| compound | space group | system | functional | remark | result | measured |
|---|---|---|---|---|---|---|
| SrPbZr2O6 | Pmm2 | -0.8% biaxial strain in the (010) plane | r2SCAN | - | calculated minimum direct band gap 3.838 eV | - |
| Ir2B3 | C2/m | - | LDA | - | electronic density of states near the Fermi level (within about 0.2 eV) 0.309 states/eV per atom | - |
| rock-salt GaAs | Fm-3m | - | PBEsol | doubtful | E − E_WZ 235.8 meV atom⁻¹ | - |
| 2H-CuGaO2 | P63/mmc | - | WC | - | calculated minimum direct band gap 1.872 eV | CuGaO2 (Pna21): band gap 1.47 eV (powder, diffuse reflectance absorption edge) |
| SiO2 | Ima2 | - | HSE06@PBE | - | calculated band gap 7.44 eV | SiO2 (quartz, P3121): band gap 9.0 eV (approximate) |
| TiCrC2 | R-3m | -1.6% biaxial strain in the (0001) plane | PBEsol | - | electronic density of states near the Fermi level (within about 0.2 eV) 0.422 states/eV per atom; average v_F 3.088 10⁵ m/s; elastic strain energy 9.398 meV atom⁻¹; mean in-plane normal stress in the tension-positive convention -10.84 GPa | - |
| Cu2InGaS4 | I-4 | - | SevenNet-l3i5 (machine-learned potential) | - | formation energy from the elements -0.54 eV atom⁻¹ | - |
| Hf3Zr4C2N5 | I4mm | - | PBEsol | - | electronic density of states near the Fermi level (within about 0.4 eV) 0.264 states/eV per atom | - |
| Mn6Cu2CO | P4/mmm | - | LDA | - | electronic density of states near the Fermi level (within about 0.2 eV) 0.950 states/eV per atom; spin polarization near the Fermi level -21.47 %; maximum site-projected spin moment 2.874 Bohr magnetons | - |
| ScZn2Se3F | P-6m2 | - | HSE06 | - | calculated minimum direct band gap 2.261 eV | - |
| GaN | P63/mmc | - | LDA | - | calculated band gap 1.50 eV | GaN (hexagonal): band gap 3.4 eV (298 K, direct, approximate) |
| HfNbSi2O8 | P-4m2 | - | LDA | doubtful: it includes the strain energy of another functional's geometry | formation energy from the elements -2.83 eV atom⁻¹ | - |
| WMo | R-3m | at 6 GPa | PBEsol | - | atomic volume 15.6 A^3/atom | - |
| PbB2CGe | Ima2 | at 6 GPa | PBEsol | doubtful | electronic density of states near the Fermi level (within about 0.2 eV) 0.158 states/eV per atom | - |
| P-AuBr | - | - | MACE-MPA-0+D3(BJ) (machine-learned potential) | - | atomic volume 27.5 A^3/atom | volume 28.02 Å³/atom (diffraction) |
| In4BP5 | Cm | -1% biaxial strain in the (001) plane | PET-OMAD-S (machine-learned potential) | - | atomic volume 21.7 A^3/atom | - |
| VNbC2 | P-6m2 | - | PBE | - | atomic volume 12.0 A^3/atom | - |
| InGaSe3 | C2/m | - | r2SCAN | - | atomic volume 25.0 A^3/atom | - |
| K2Au3 | Immm | +3.6% biaxial strain in the (001) plane, other dimensions held | r2SCAN+D3(BJ) | - | electronic density of states near the Fermi level (within about 0.2 eV) 0.202 states/eV per atom | - |
| BaPt2S3 | P41212 | - | PBE | - | length of lattice vector a 6.867 Å; c 12.40 Å; density 7.085 g/cc; mean nearest-neighbour distance 2.472 Å; shortest Pt nearest-neighbour distance 2.312 Å; largest Pt–ligand distance in the first coordination shell 2.354 Å | a = 6.765, c = 12.349 Å (diffraction) |
| VMnNiGa | P-43m | - | PBE | - | total magnetic moment per atom 0.00 μ_B/atom | - |
| AgCuIn4 | I422 | -3% biaxial strain in the (110) plane | PBEsol | - | electronic density of states near the Fermi level (within about 0.2 eV) 0.350 states/eV per atom; mean in-plane normal stress in the tension-positive convention -4.280 GPa | - |
| WMoN2 | C2/m | - | PBEsol | - | formation energy from the elements -0.53 eV atom⁻¹ | - |
| Ge2ZrTiO6 | Pmm2 | - | HSE06 | - | calculated band gap 2.45 eV | - |